With PBE+D3(BJ), we obtain for In2AlGaS6 (space group R3) a mean atomic volume of 19.7 A^3/atom.
With PET-MAD-S 1.6 (machine-learned potential), we obtain for CdZnTe2 (space group P3m1) a mean atomic volume of 31.8 A^3/atom.
With DFT-PBEsol, we obtain for Ba3CdSn4O12 (space group Pmm2) a mean atomic volume of 13.8 A^3/atom.
Calculations on CaZnO2 (space group P-6m2) with DFT (r2SCAN) yield a mean atomic volume of 13.9 A^3/atom.
With DFT (r2SCAN), we obtain for SiGe (space group P63/mmc) a mean atomic volume of 17.8 A^3/atom.
Calculations on TaVO5 (space group Pmn21) (+1.6% biaxial strain in the (010) plane) with DFT-PBE yield a mean atomic volume of 13.5 A^3/atom. Measurements on unstrained TaVO5 (Pnma) find a volume of 16.19 Å³/atom (diffraction).
With DFT-PBEsol, we obtain for β-MnO2 (space group P42/mnm) a mean atomic volume of 9.0 A^3/atom. When it is measured, the volume is 9.26 Å³/atom (diffraction).
Calculations on WMoSi4 (space group P2) ((001) biaxial strain, ε = -1.5%) with DFT-PBEsol yield a mean atomic volume of 13.0 A^3/atom.
Calculations on AgNa2N (space group P4/mmm) with PET-OMat-S (machine-learned potential) yield a mean atomic volume of 24.1 A^3/atom.
Calculations on AlN ((10-10) biaxial strain, ε = +0.5%) with DFT-PBE yield a mean atomic volume of 10.7 A^3/atom. Experimentally, unstrained AlN (P63mc) has a volume of 10.43 Å³/atom (diffraction).
With Stillinger-Weber (force field), we obtain for Cd3Zn3SSe5 (space group P3m1) a mean atomic volume of 24.7 A^3/atom.
Calculations on 4H-Ge with GFN1-xTB (tight binding) yield a mean atomic volume of 24.4 A^3/atom. Measurements on Ge (Fd-3m) find a volume of 22.64 Å³/atom (298 K, diffraction).